Simulation summary

At the BEEF-vdW level, CoP3 (space group Im-3) shows a formation energy of -0.44 eV/atom. In the lab, it shows a formation enthalpy of -65 kcal/mol (298 K). According to revTPSS, Ni2P (space group P-62m) has a formation energy of -0.51 eV/atom. Experimentally, it has a formation enthalpy of -44 kcal/mol (298 K). According to LDA, SnTiRh2 (space group I4/mmm) has a formation energy of -0.76 eV/atom. According to LAK, rhombohedral B4C has a formation energy of -0.04 eV/atom. Experiment gives it a formation enthalpy of -17.1 kcal/mol (298 K). According to PBE0, CaMn2O4 (space group Pbcm) has a formation energy of -2.32 eV/atom. At the vdW-DF3-opt2 level, NbF5 (space group C2/m) shows a formation energy of -3.21 eV/atom. In the lab, it shows a formation enthalpy of -1814 kJ/mol, or -3.133 eV per atom (at 298 K, by fluorine combustion calorimetry). At the r²SCAN level, AlMnCu2 Heusler alloy (space group Fm-3m) shows a formation energy of -0.23 eV/atom. According to HSEsol, 1T-PtS2 (space group P-3m1) has a formation energy of -0.48 eV/atom. Measurements on it find a formation enthalpy of -108.8 kJ/mol. At the r²SCAN-L level, pyrite-type OsS2 (space group Pa-3) shows a formation energy of -0.44 eV/atom. As measured, OsS2 (Pa-3) has a formation enthalpy of -147 kJ/mol. According to revPBE+D3, perovskite CoKF3 (space group Pm-3m) has a formation energy of -2.16 eV/atom. According to r²SCAN0, zincblende ZnSe has a formation energy of -0.98 eV/atom. Experimentally, ZnSe (F-43m) has a formation enthalpy of -157.8 kJ/mol (α, 298.15 K, second-law evaluation, uncertainty 13, torsion-effusion vapour pressure). At the r²SCANh level, Mg3Cd (space group P63/mmc) shows a formation energy of -0.08 eV/atom. Experimentally, it has a formation enthalpy of -22.6 kJ/mol for Mg3Cd (298 K). According to revPBE+D3, monoclinic CuO (space group C2/c) has a formation energy of -0.39 eV/atom. As measured, it has a formation enthalpy of -156.1 kJ/mol (tenorite, 298.15 K). At the RPBE level, IrSb3 (space group Im-3) shows a formation energy of -0.32 eV/atom. As measured, it has a formation enthalpy of -182 kJ/mol (powder, high-temperature direct synthesis calorimetry). At the GGA-PBE level, InSb2S4Cl (space group C2/m) shows a formation energy of -0.47 eV/atom. According to MS2, V2CAs MAX phase has a formation energy of -0.58 eV/atom.